* α-ZnP$_{2}$ (P4$_{3}$2$_{1}$2), +3% biaxial (001) strain at constant perpendicular cell length: r2SCAN+D3(BJ) direction-averaged optical dielectric constant 8.977, orientationally averaged refractive index in the long-wavelength limit 2.996; vs lab value: unstrained ZnP2 (P41212): refractive index 3.28 (single crystal, at 632.8 nm, in the basal plane, 293 K)
* In$_{5}$GaP$_{6}$ (P-4m2): PBEsol (remark: doubtful) direction-averaged optical dielectric constant 11.46, κ$_{l}$,avg (300 K) 33.46 W/(m K), κ$_{L}$ perpendicular to c at room temperature 36.43 W/(m K), c-axis lattice thermal conductivity at room temperature 27.52 W/(m K), Tr(κ$_{L}$)/3 at room temperature with zero isotopic mass variance 33.92 W/(m K), orientationally averaged refractive index in the long-wavelength limit 3.385
* NaAgTe (F-43m): AK13 direction-averaged optical dielectric constant 5.799, orientationally averaged refractive index in the long-wavelength limit 2.408, Δn (n$_{e}$ − n$_{o}$) 0.000
* CdZn5S5Se (P3m1): PBEsol (remark: doubtful) direction-averaged optical dielectric constant 6.370, κ$_{l}$,avg (300 K) 10.33 W/(m K), κ$_{L}$ perpendicular to c at room temperature 11.78 W/(m K), c-axis lattice thermal conductivity at room temperature 7.443 W/(m K), Tr(κ$_{L}$)/3 at room temperature with zero isotopic mass variance 10.83 W/(m K), orientationally averaged refractive index in the long-wavelength limit 2.524